According to DFT (PBE), β-lithium metatitanate in C2/c, No. 15 has a calculated band gap E_g of 3.08 eV.

At the hybrid DFT (HSE06) level, PZT 50/50 in I4mm, No. 107 (ε_[001] = +1.5%, uniaxial) shows a calculated band gap E_g of 3.65 eV.

According to DFT (PBEsol), TiNbNi₄Al₂ in R-3m, No. 166 has a calculated band gap E_g of 0.00 eV.

According to DFT (PBEsol), In₂AlGaN₂As₂ in Fmm2, No. 42 has a calculated band gap E_g of 0.00 eV.

At the hybrid DFT (HSE06) level, kesterite copper zinc silicon selenide shows a calculated band gap E_g of 1.93 eV. In experiments on Cu2ZnSiSe4 (wurtz-stannite, Pmn21), the band gap is 2.2 eV (300 K, indirect).

According to GFN1-xTB (tight binding), α-silicon nitride ([0001] axis strained by +1.6%, remaining dimensions unchanged) has a calculated band gap E_g of 4.81 eV. Experimentally, unstrained Si3N4 (P31c) has an optical gap of 5.6 eV (powder, diffuse reflectance edge).

According to GW (G0W0@PBE), TiGeO₄ in Cmmm, No. 65 (using the SnGeO₄ cell parameters) has a calculated band gap E_g of 2.31 eV.

At the HSE06@PBE level, zinc-blende GaP in F-43m shows a calculated band gap E_g of 2.27 eV. Measurements on GaP (F-43m) find a band gap of 2.25 eV (p-type).

At the hybrid DFT (HSE06) level, Ga2PSb in P3m1 shows a calculated band gap E_g of 0.00 eV.

According to DFT (r2SCAN), B1 hafnium nitride (under biaxial strain of +3% in the (001) plane) has a calculated band gap E_g of 0.00 eV. When unstrained HfN (Fm-3m) is measured, the band gap is 0 eV (a metal, no gap).

According to HSE06@PBE, cubic perovskite potassium magnesium fluoride has a calculated band gap E_g of 9.53 eV.

At the DFT (LDA) level, BaCu2S2 in I4/mmm shows a calculated band gap E_g of 0.35 eV. When BaCu2S2 (α, Pnma) is measured, the band gap is 2.3 eV.

At the vdW-DF level, MoRu₁₁ in R32, No. 155 (ε_[1-100] = +1%, uniaxial) shows a calculated band gap E_g of 0.00 eV.

At the vdW-DF2 level, LaYCo₆Sn₄ in P6/mmm, No. 191 shows a calculated band gap E_g of 0.00 eV.

At the DFT (PBE) level, W₂Mo₂S₃Se₅ in Pm, No. 6 shows a calculated band gap E_g of 0.75 eV.

At the hybrid DFT (HSE06) level, 2H-Si₀.₅Ge₀.₅ shows a calculated band gap E_g of 1.01 eV. In the lab, Si0.5Ge0.5 (alloy, amorphous) shows an optical gap of 1.43 eV (film, hydrogenated a-Si,Ge:H, about 50 at.% Ge, magnetron sputtered, Tauc plot).

At the DFT (PBE) level, NaYPd10 in P6/mmm (+0.8% uniaxial strain along [0001]) shows a calculated band gap E_g of 0.00 eV.

At the PBE0 level, rhombohedral bismuth selenide in R-3m, No. 166 (under biaxial strain of +3% in the (0001) plane) shows a calculated band gap E_g of 0.90 eV. As measured, unstrained Bi2Se3 (trigonal layered, R-3m) has a band gap of 0.2 eV (optical measurement).

According to hybrid DFT (HSE06), indium fluoride in P-3m1, No. 164 has a calculated band gap E_g of 5.46 eV. Measurements on InF3 (R-3c) find a band gap of 8.2 eV.

At the hybrid DFT (HSE06) level, Sc₈InGaAl₂N₁₂ in P-1, No. 2 (under biaxial strain of -4.5% in the (001) plane) shows a calculated band gap E_g of 1.57 eV.

According to DFT (PBE), ordered Ga₀.₅Al₁.₅S₃ in R3, No. 146 (under biaxial strain of +1.6% in the (0001) plane) has a calculated band gap E_g of 1.79 eV.

According to PW91, stishovite (silica) in P4₂/mnm, No. 136 has a calculated band gap E_g of 4.82 eV. In experiments on it, the optical gap is 8.75 eV (single crystal, 290 K, optical absorption threshold).

According to DFT (PBEsol), B11 ZrAg (under biaxial strain of -0.5% in the (100) plane) has a calculated band gap E_g of 0.00 eV.

At the HSE06@PBE level, B₃P₂As in Imm2, No. 44 shows a calculated band gap E_g of 1.83 eV.